Simulation summary

Cu2MnTiS4 (Fmm2)
functional: DFT (PBEsol)
speed of sound (longitudinal, polycrystalline): 5.137 km/s
transverse wave speed cT in a polycrystalline solid: 2.059 km/s
θD from elastic constants: 262.8 K

cubic Ti₆CoPd (Pm-3)
functional: MACE-MPA-0 (machine-learned potential)
speed of sound (longitudinal, polycrystalline): 5.503 km/s
transverse wave speed cT in a polycrystalline solid: 2.497 km/s
θD from elastic constants: 337.1 K

monoclinic ScCr₅ (C2/m), constrained to the ScMo₅ lattice
functional: r2SCAN meta-GGA
remark: doubtful
speed of sound (longitudinal, polycrystalline): 4.437 km/s
transverse wave speed cT in a polycrystalline solid: 2.614 km/s
θD from elastic constants: 340.5 K

cubic CdHg₃S₄ (P-43m)
functional: BLYP
speed of sound (longitudinal, polycrystalline): 3.206 km/s
transverse wave speed cT in a polycrystalline solid: 1.597 km/s
θD from elastic constants: 174.4 K

monoclinic NbCo₂ (C2/m)
functional: r2SCAN meta-GGA
remark: doubtful: it relaxed to a cell whose proportions differ from the given one's by over 8%
speed of sound (longitudinal, polycrystalline): 5.369 km/s
transverse wave speed cT in a polycrystalline solid: 2.386 km/s
θD from elastic constants: 340.7 K
lab value: NbCo2 (MgCu2 type, Fd-3m): Debye temperature 495 K (calorimetric, extrapolated to 0 K)

Ag7Al (Fm-3m)
functional: PET-OMAD-S (machine-learned potential)
speed of sound (longitudinal, polycrystalline): 4.075 km/s
transverse wave speed cT in a polycrystalline solid: 1.969 km/s
θD from elastic constants: 259.1 K

YS (Fm-3m), on the lattice of LaS
functional: PET-OMat-S (machine-learned potential)
speed of sound (longitudinal, polycrystalline): 3.973 km/s
transverse wave speed cT in a polycrystalline solid: 2.072 km/s
θD from elastic constants: 234.9 K
lab value: YS (Fm-3m): longitudinal speed of sound 5.79 km/s (from the elastic constants, on a single crystal); unstrained YS (Fm-3m): Debye temperature 358 K (single crystal, calorimetric, low-temperature specific heat); unstrained YS (NaCl type, Fm-3m): transverse speed of sound 3181 m/s (polycrystal)

cubic Cs₂RbAgF₆ (Fm-3m)
functional: DFT-LDA
remark: doubtful: the cell is unstable against strain in DFT
speed of sound (longitudinal, polycrystalline): 3.496 km/s
transverse wave speed cT in a polycrystalline solid: 1.366 km/s
θD from elastic constants: 173.2 K

cubic MnAu₃ (Pm-3m)
functional: SevenNet-l3i5 (machine-learned potential)
remark: not the ground state
speed of sound (longitudinal, polycrystalline): 3.163 km/s
transverse wave speed cT in a polycrystalline solid: 1.184 km/s
θD from elastic constants: 156.1 K

cubic Hf₃ZrN₄ (Pm-3m)
functional: PET-MAD-S 1.6 (machine-learned potential)
speed of sound (longitudinal, polycrystalline): 5.741 km/s
transverse wave speed cT in a polycrystalline solid: 3.273 km/s
θD from elastic constants: 476.3 K

TiTaFeCo (F-43m)
functional: MACE-MPA-0 (machine-learned potential)
speed of sound (longitudinal, polycrystalline): 4.943 km/s
transverse wave speed cT in a polycrystalline solid: 2.265 km/s
θD from elastic constants: 316.6 K

HfSTe (F-43m)
functional: r2SCAN meta-GGA
speed of sound (longitudinal, polycrystalline): 3.259 km/s
transverse wave speed cT in a polycrystalline solid: 1.850 km/s
θD from elastic constants: 201.0 K